Computed values

[DFT-PBEsol] Ba2Ag2PAs (space group P-6m2): unit-cell parameter a = 4.499 Å, density = 6.378 g/cm³, ⟨dNN⟩ = 2.862 Å
[DFT (LDA)] MoSTe₃W (space group P3m1), -2.4% biaxial strain in the (0001) plane (remark: doubtful): directional harmonic mean hole mass ⟨1/mh*⟩⁻¹ = 1.887 m_e
[DFT-PBEsol] rhodium (Rh) (space group Fm3̄m): near-Fermi-level density of states (DOS, window half-width ≈ 0.2 eV) = 1.313 states/eV per atom, mean Fermi speed = 6.101 10⁵ m/s, Young's modulus (Voigt–Reuss–Hill average) = 432.3 GPa, C11 = 464.4 GPa, C12 = 205.2 GPa, C44 = 208.9 GPa [experiment: Young's modulus = 379 GPa (fcc, 293 K), C11 = 413 GPa (single crystal), C12 = 194 GPa (fcc, 300 K), C44 = 184 GPa (fcc, 300 K)]
[PET-OMat-S (machine-learned potential)] C₂SiTa (space group P3m1): wavenumber of the lowest-lying optical phonon at the Brillouin zone centre (negative if imaginary) = 45.71 cm⁻¹
[SevenNet-l3i5 (machine-learned potential)] BiNiO3 (space group R3c) (remark: doubtful: it relaxed to a cell whose proportions differ from the given one's by over 8%): G_Hill = 48.39 GPa, Young's modulus (Voigt–Reuss–Hill average) = 126.6 GPa, C11 = 199.2 GPa, C12 = 102.9 GPa, C13 = 78.44 GPa, C33 = 119.0 GPa
[DFT (LDA)] monoclinic hafnium oxide: formation energy = -4.03 eV per atom [experiment: formation enthalpy = -1144.7 kJ/mol (monoclinic, 298 K)]
[DFT-PBE] HfO₈Si₂Ti (space group I4̄m2): V/N = 10.5 A^3/atom
[HSEsol] In6S7 (space group P21/m): calculated band gap = 0.60 eV [experiment: band gap = 0.64 eV (single crystal, electrical conductivity and Hall coefficient against temperature)]
[rev-vdW-DF2] B2 cobalt aluminide (space group Pm3̄m): near-Fermi-level density of states (DOS, window half-width ≈ 0.2 eV) = 0.436 states/eV per atom, mean Fermi speed = 3.148 10⁵ m/s, G_Hill = 112.7 GPa, Young's modulus (Voigt–Reuss–Hill average) = 281.3 GPa, C11 = 290.2 GPa, C12 = 133.9 GPa [experiment: Young's modulus = 294 GPa (B2)]
[DFT-PBE] AuInO (space group Cmme) (remark: doubtful): near-Fermi-level density of states (DOS, window half-width ≈ 0.2 eV) = 0.080 states/eV per atom
[PBE+D3(BJ)] TaPtS4 (space group P2/m): near-Fermi-level density of states (DOS, window half-width ≈ 0.2 eV) = 0.557 states/eV per atom
[HSE06@PBE] Al₂GaIn₃N₆ (space group Cm): calculated band gap = 1.97 eV
[DFT (LDA)] Cu₂LiP₂ (space group I4/mmm), +2.4% uniaxial strain along [001]: V/N = 13.7 A^3/atom [experiment: unstrained Cu2LiP2 (I4/mmm): volume = 14.43 Å³/atom (diffraction)]
[MACE-MPA-0 (machine-learned potential)] Se₅Sr₂TeZr₂ (space group Amm2): formation energy = -1.42 eV per atom
[SevenNet-l3i5 (machine-learned potential)] AsIn₂Sb (space group P3m1): V/N = 33.0 A^3/atom
[DFT-PBE] gallium telluride (GaTe), nanosheet: unit-cell parameter a = 4.128 Å, ⟨dNN⟩ = 2.589 Å, vertical height h between the lowest and highest atoms = 5.025 Å, smallest first-neighbour distance of tellurium = 2.703 Å, maximum distance from Te to its first-shell neighbors = 2.703 Å